Formula & Space group & Case & Method & Remark & Result & measured \\
\hline
Si7Ge & P-43m & - & PBE & - & volume 20.8 A^3/atom & - \\
L12 Pt$_3$Pb & Pm$\bar{3}$m & substitutional Cd impurity at the Pb site, substitution level 1/8 & PET-OMAD-S (machine-learned potential) & - & substitution energy -0.54 eV & - \\
SrCa$_3$ & Pm$\bar{3}$m & - & SevenNet-l3i5 (machine-learned potential) & - & Debye temperature derived from elastic moduli 173.4 K & - \\
WMoSe$_4$ & - & substitutional Sb impurity at the Se site (next to 2 Mo and 1 W) in a sheet, substitution level 1/24 & PBEsol & - & unit-cell parameter a 3.270 Å; unit-cell parameter b 5.666 Å; out-of-plane distance between the outermost atoms 3.693 Å; ⟨d$_{NN}$⟩ (dopant site, 3-fold coordination) 2.759 Å; relative change in area per atom 0.029 % & - \\
Ga3Te2Se & Cm & - & PBE+D3(BJ) & - & theoretical band-gap energy 0.77 eV & Ga3Te2Se (alloy, C2/m): band gap = 1.78 eV (nanostructure, room-temperature photoluminescence) \\
(010) NbMo$_2$ surface & Fmmm & 9.0 Å thick film & SevenNet-0 (machine-learned potential) & - & surface energy σ 2.30 J/m2 & - \\
InAl$_4$Sb$_5$ & Cm & - & r²SCAN & - & unit-cell parameter a 7.660 Å; unit-cell parameter b 4.424 Å; lattice parameter c 18.24 Å & - \\
(010) HfTiSi$_2$ surface & P2$_1$/m & 7.4 Å thick film & r²SCAN & - & work function φ 3.77 eV & - \\
HfSn$_2$S$_5$Se & Cm & two-dimensional (2D) nanosheet, 2L & HSE06@PBE & doubtful & ionization potential (IP) 6.87 eV & - \\
WSi$_2$ & - & (110) slab, thickness ≈ 11 Å, Mo substituted for the outermost W & PBEsol & - & work function φ 4.30 eV & - \\
Co$_4$SiGe$_3$ & Im$\bar{3}$m & - & PBEsol & - & DOS within ~0.4 eV of E$_F$ 0.688 states/eV per atom; spin polarisation near the Fermi level -31.57 %; largest local magnetic moment (spin contribution) 0.625 μB; formation energy referenced to the Pm$\bar{3}$m phases of CoSi and CoGe 26.17 meV per atom & - \\
(110) CoAgAl$_2$ surface & P4/mmm & 4.0 Å thick film & vdW-DF-C09 & - & net magnetic moment μ 0.05 μB/atom & - \\
cubic Laves phase SrPd2 & Fd-3m & Ba substituting for Sr, 25% Ba & rev-vdW-DF2 & - & DOS within ~0.4 eV of E$_F$ 0.421 states/eV per atom & - \\
HfTiS6 & - & sheet & PBE & - & ω$_{max}$(Γ) of the simulation cell 550.1 cm^-1; alloy formation energy referenced to the corresponding HfS$_3$ and TiS$_3$ sheets 10.61 meV per atom & - \\
tetragonal Pt$_2$Si & - & - & PBE & - & DOS within ~0.2 eV of E$_F$ 0.249 states/eV per atom; average Fermi velocity 10.57 10⁵ m/s & - \\
LaPd$_2$As$_2$ & Fmmm & - & LDA & - & volume 18.7 A^3/atom & - \\
Cd$_2$Zn$_6$SeS$_5$Te$_2$ & Cmm2 & - & PBE & - & formation energy referenced to the Pmm2 phases of CdZn$_3$Se$_3$Te and CdZn$_3$S$_3$Te 3.131 meV per atom & - \\
RuCoAl2 & Fm-3m & Zn substituting for Ru, 1 in 8 & revPBE & doubtful: it includes the strain energy of another functional's geometry & substitution energy 1.00 eV & - \\
Ti3CrN4 & P4/mmm & P substituting for N (next to 1 Cr and 5 Ti), 1 in 16 & r²SCAN & - & substitution energy 4.29 eV & - \\
Fe$_3$Ni$_2$Au$_3$ & P2/m & - & LDA & - & spin polarisation near the Fermi level -50.90 %; largest local magnetic moment (spin contribution) 2.596 μB & - \\
(010) Al$_3$AsSb$_2$ surface & Imm2 & 19.1 Å thick film & rSCAN & doubtful: it includes the strain energy of another functional's geometry & surface energy σ 0.64 J/m2 & - \\
BaSc$_2$B$_2$O$_7$ & R32 & - & optB88-vdW & - & average electron effective mass 0.61 m0 & - \\
Cd2HgZn2Te5 & Cm & - & r²SCAN & - & theoretical band-gap energy 0.89 eV & - \\
Cs$_2$PbCdBr$_3$Cl$_3$ & Pmmm & - & SevenNet-0 (machine-learned potential) & - & volume 36.7 A^3/atom & - \\